Calculated properties

When HgSe (F-43m) is measured, the bulk modulus is 53.8 GPa. We ran r2SCAN+D4 on HgSe (P-3m1) and found that its bulk modulus K is 31 GPa.
We ran DFT (r2SCAN) on the copper cobalt palladium sulfide Cu2Co2Pd12S7 (P-43m) and found that its bulk modulus K is 134 GPa.
When the mercury nickel oxide HgNi2O3 (R-3m) is calculated with r2SCAN+U, the bulk modulus K is 156 GPa.
As measured, TlBiSe2 (R-3m) has a bulk modulus of 35.1 GPa (powder, equation of state under pressure). We ran r2SCAN+rVV10 on the thallium bismuth selenide TlBiSe2 (P63/mmc) and found that its bulk modulus K is 43 GPa.
We ran DFT (r2SCAN) on the scandium zirconium beryllium silicide ScZr2Be3Si3 (P-62m) and found that its bulk modulus K is 130 GPa.
When TiMoFe4 intermetallic (F-43m) is calculated with DFT (r2SCAN), the bulk modulus K is 163 GPa.
We ran DFT (r2SCAN) on Fe2Co4AlSi (P4/mmm) and found that its bulk modulus K is 219 GPa.
We ran DFT (r2SCAN) on MnRhGa2 (P4/mmm) and found that its bulk modulus K is 123 GPa.
We ran DFT (r2SCAN) on Co2 Ga2 Ge2 Mn2 Sr1 (P4mm) and found that its bulk modulus K is 72 GPa.
When the yttrium thorium cobalt carbide Y5ThCo3C6 (Imm2) is calculated with DFT (r2SCAN), the bulk modulus K is 117 GPa.
When YMn3Cu2 (P6/mmm) is calculated with DFT (r2SCAN), the bulk modulus K is 81 GPa.
We ran DFT (r2SCAN) on the radium platinum oxide Ra2PtO2 (I4/mmm) and found that its bulk modulus K is 73 GPa.
We ran r2SCAN+U on F1 O1 V1 (P2/m) and found that its bulk modulus K is 176 GPa.
When the barium magnesium oxide BaMg2O3 (Immm) is calculated with DFT (r2SCAN), the bulk modulus K is 117 GPa.
When the nickel manganese telluride Ni2MnTe2 (P-3m1) is calculated with DFT (r2SCAN), the bulk modulus K is 74 GPa.
We ran r2SCAN+rVV10 on Zn2TeSe (Pna21) and found that its bulk modulus K is 59 GPa.